NbO₂ (I4₁/amd)
functional: r2SCAN
density of states within about 0.2 eV of the Fermi level: 0.239 states/eV per atom
energy relative to the C2/m structure: 26.82 meV/atom

CoFe (Cmm2)
functional: PBEsol
longest distance from Co to its first shell of neighbours: 2.420 Å

Ti₃MoN₂ (Imm2), (100) biaxial strain, ε = -1%
functional: MACE-MPA-0 (machine-learned potential)
volume: 12.4 Å³/atom

Hf₂MoN₃ (P3̄m1)
functional: SevenNet-0 (machine-learned potential)
shear modulus (Hill average): 36.51 GPa
Young's modulus (Hill average): 104.8 GPa
elastic constant C11: 306.3 GPa
elastic constant C12: 251.6 GPa
elastic constant C13: 240.4 GPa
elastic constant C33: 360.4 GPa

PbZnSe2 (R3m)
functional: PBE
theoretical smallest direct gap: 1.542 eV

Be4TaCr (P63/mmc)
functional: PBE
formation energy: -0.19 eV/atom

HfNbN2 (P-3m1)
functional: PBEsol
remark: doubtful
density of states within about 0.2 eV of the Fermi level: 0.282 states/eV per atom

SnWO5 (I4mm), at 3 GPa
functional: PBE
volume: 18.4 Å³/atom

TaP (P-6m2), on the lattice of MoP
functional: MACE-MPA-0 (machine-learned potential)
lowest optical phonon at the zone centre (negative if imaginary): 318.6 cm⁻¹

InGa₃P₃As (Amm2)
functional: r²SCAN+D3(BJ)-ATM
volume: 22.0 Å³/atom

LaScAl2O6 (P4/mmm)
functional: MACE-MPA-0 (machine-learned potential)
shear modulus (Hill average): 104.3 GPa
Young's modulus (Hill average): 266.4 GPa
elastic constant C11: 325.3 GPa
elastic constant C12: 145.9 GPa
elastic constant C13: 124.2 GPa
elastic constant C33: 352.0 GPa

NbPI (P6̄m2), under 2 GPa
functional: rev-vdW-DF2
change in volume: -12.90 %

Re₂CoB₂ (P4/mbm)
functional: r²SCAN+rVV10
remark: doubtful: it includes the strain energy of another functional's geometry
formation energy: -0.23 eV/atom

InGaSb₂ (Ima2)
functional: PBEsol
energy relative to the P-4m2 order: 3.027 meV/atom

CdMnTiO₄ (Imma)
functional: PBE+U
volume: 12.8 Å³/atom

CsCl (Pm3̄m), -4.5% biaxial strain parallel to (110), zero out-of-plane strain
functional: MS2
lowest optical phonon at the zone centre (negative if imaginary): 103.5 cm⁻¹

bcc Cd
functional: r2SCAN
remark: doubtful
mean Fermi velocity: 15.01 10⁵ m/s
energy relative to the hcp structure: 92.78 meV/atom

TiS₂ (P6₃mc)
functional: r²SCAN+D3(BJ)
volume: 19.4 Å³/atom
lab value: TiS2 (C2/m): volume 39.12 Å³/atom (diffraction)

SnCdSeTe (R3m)
functional: LDA
density of states within about 0.2 eV of the Fermi level: 0.187 states/eV per atom
mean Fermi velocity: 5.176 10⁵ m/s

Ta₃Mo₃C₂N (P3)
functional: SevenNet-l3i5 (machine-learned potential)
shear modulus (Hill average): 82.20 GPa
Young's modulus (Hill average): 222.1 GPa
elastic constant C11: 346.1 GPa
elastic constant C12: 194.1 GPa
elastic constant C13: 203.1 GPa
elastic constant C33: 343.6 GPa

Pb₂SeTe (R3̄m)
functional: PET-OMAD-S (machine-learned potential)
volume: 30.9 Å³/atom

Ru₂IrCo (P3m1), (0001) biaxial strain, ε = -1%
functional: PBE
strain normal to the (0001) plane: 0.604 %

In2PAs (P-4m2), +1.6% biaxial strain in the (110) plane
functional: SCAN
theoretical smallest direct gap: 0.272 eV

Ge₃Si₅ (Amm2), under uniaxial strain of -2.4% in the [010] direction
functional: LDA
remark: without LO-TO splitting
highest zone-center phonon frequency: 483 cm-1

GeInGa₃Te₇ (P3m1), at the lattice parameters of GeBiGa₃Te₇
functional: rev-vdW-DF2
theoretical band gap: 0.00 eV

LiTaO₃ (P2₁/c)
functional: PBEsol
mean distance from the Ta site to its 6 nearest neighbours: 1.998 Å

CeVO4 (I41/amd), +1.6% biaxial strain in the (100) plane
functional: SevenNet-l3i5 (machine-learned potential)
volume: 14.9 Å³/atom
lab value: unstrained CeVO4 (I41/amd): volume 14.62 Å³/atom (diffraction)

MnFe₇ (P2/m), (001) biaxial strain, ε = +3%
functional: WC
density of states within about 0.2 eV of the Fermi level: 0.970 states/eV per atom
spin polarisation near the Fermi level: 41.29 %
largest spin moment on one atom: 2.384 μB

Al₂NP (P4̄m2), Pm chemical order, 67% hetero-pairs
functional: revPBE+D3(BJ)
remark: doubtful: it includes the strain energy of another functional's geometry
energy relative to the R3m order: -66.83 meV/atom

KBe₃CoF₉ (P6̄c2)
functional: PBE+U
formation energy: -3.27 eV/atom

La₂PtAuAl₆ (Cm)
functional: SevenNet-0 (machine-learned potential)
volume: 20.8 Å³/atom

Ni₂PI (P6̄m2)
functional: PBE
density of states within about 0.2 eV of the Fermi level: 0.821 states/eV per atom
mean Fermi velocity: 3.385 10⁵ m/s